## Ga$_2$SnSiS$_6$ in P1
GGA-PBEsol results
calculated least direct gap: 2.27 eV

## TcRhSb2 in Pmn21
r2SCAN+rVV10 results
formation energy: -0.27 eV per atom

## Rb$_2$ZrSe$_3$ in Cmcm
HSE results
calculated band gap: 2.06 eV

## Li2AlBS4 in I-4
r2SCANh results
calculated band gap: 4.08 eV

## ZrV$_2$O$_7$ in R$\bar{3}$m
HSE results
remark: without LO-TO splitting
highest zone-center phonon frequency: 1054 cm⁻¹
experiment: ZrV2O7 (Pa-3): highest zone-centre phonon = 1023 cm⁻¹ (powder, 295 K, Raman)

## 2H-SiC
r²SCAN results
net magnetic moment: 0.00 μB per atom

## LiH in P6$_3$/mmc
HSE results
calculated least direct gap: 5.99 eV

## Ga$_2$BAs$_3$O$_{12}$ in C2
r²SCAN results
electronic permittivity by r2SCAN: 2.64

## Ag$_2$HgI$_3$Cl in P1
at 0 K, r2SCAN results
largest clamped Pockels coefficient r: 16.15 pm/V
clamped n³r in the best direction: 156.0 pm/V
largest clamped n³r over the permittivity along the field: 18.33 pm/V

## ScRhH$_3$ in Imma
r²SCAN results
formation energy: -0.53 eV per atom

## SrSn$_2$P$_2$ in R$\bar{3}$m
vdW-DF3-opt2 results
net magnetic moment: 0.00 μB per atom

## post-perovskite NaIrO$_3$
r²SCAN results
least plasma energy over polarisations: 0.37 eV
share of sunlight that a flat surface absorbs: 63 %
plasmonic quality −ε1/ε2 at 633 nm: 0.00
reflectance at 633 nm: 13 %
transmittance of daylight through a film 10 nm thick: 65 %

## Cs$_4$BaAs$_2$ in P4$_2$/mcm
r2SCAN+rVV10 results
net magnetic moment: 0.00 μB per atom

## TlReO$_4$ in P$\bar{4}$
r²SCAN results
volume: 19.0 Å³ per atom
experiment: TlReO4 (P21/c): volume = 18.22 Å³/atom (diffraction)

## B2 ZrRu
phonons alone in PBEsol, at 300 K results
mean free path of electrons at 300 K: 32.1 nm

## cubic K2LiAlF6 in Fm-3m
r2SCAN+rVV10 results
volume: 11.7 Å³ per atom
experiment: volume = 12.06 Å³/atom (diffraction)

## CaGeTe$_2$ in Pm
Boltzmann transport with scattering in proportion to the density of states (r2SCAN's bands fitted to HSE06's, with spin-orbit coupling) results
Seebeck coefficient with 10²⁰ electrons per cm³ at 600 K, with scattering in proportion to the density of states: -74 μV/K
Seebeck coefficient with 10²⁰ holes per cm³ at 600 K, with scattering in proportion to the density of states: 106 μV/K

## BaTiN2 in P4/nmm
HSE results
calculated least direct gap: 1.97 eV

## Li3LuBi2S6 in P-3m1
r2SCAN+D4 results
density: 5.45 g/cm³
energy above competing phases: 5 meV/atom

## NbPdSn in F$\bar{4}$3m
GGA-PBEsol results
remark: the magnetic order is undecided
net magnetic moment: 0.15 μB per atom

## Ra$_3$BaPt$_2$ in R3m
r²SCAN results
volume: 48.5 Å³ per atom

## Li$_2$In$_3$Al in Pmma
r²SCAN results
net magnetic moment: 0.00 μB per atom

## A-type Y$_2$O$_3$ in P$\bar{3}$m1
r2SCAN+rVV10 results
formation energy: -3.88 eV per atom
experiment: Y2O3 (cubic, Ia-3): formation enthalpy = -3.949 eV/atom (thermochemical tables)

## LuOs$_2$Ge$_2$ in I4/mmm
r²SCAN results
formation energy: -0.36 eV per atom

## Cs$_2$SnBi$_2$ in Ibam
r2SCAN+rVV10 results
net magnetic moment: 0.00 μB per atom

## RbGaH4 in F-43m, window: 1500 3000
GGA-PBEsol results
strongest Raman line between 1500 and 3000 cm⁻¹: 1790 cm⁻¹
scattering efficiency of the strongest Raman line between 1500 and 3000 cm⁻¹: 999.4 10⁻⁹ per cm and steradian
scattering efficiency of all the Raman lines between 1500 and 3000 cm⁻¹, longitudinal ones aside: 1294.0 10⁻⁹ per cm and steradian
share of the strongest Raman line between 1500 and 3000 cm⁻¹ in the area of all above 50 cm⁻¹, longitudinal ones aside: 61 %
highest vibration at Γ, without the longitudinal shift: 1790 cm⁻¹

## Nb$_2$WO$_7$F in Cmmm
r2SCAN+rVV10 results
formation energy: -2.77 eV per atom

## Cs$_2$BiReO$_6$ in P$\bar{1}$
PBE0 results
band gap by PBE0: 3.18 eV

## KTeF$_5$ in Cm
r2SCAN+rVV10 results
calculated band gap: 5.78 eV

## IrBe$_2$Al in F$\bar{4}$3m
r²SCAN results
formation energy: -0.35 eV per atom

## Li$_5$I$_2$Br$_3$ in I4/mmm
r2SCAN+D4 results
net magnetic moment: 0.00 μB per atom

## K3TlPb4O6 in R3
r²SCAN results
formation energy: -1.29 eV per atom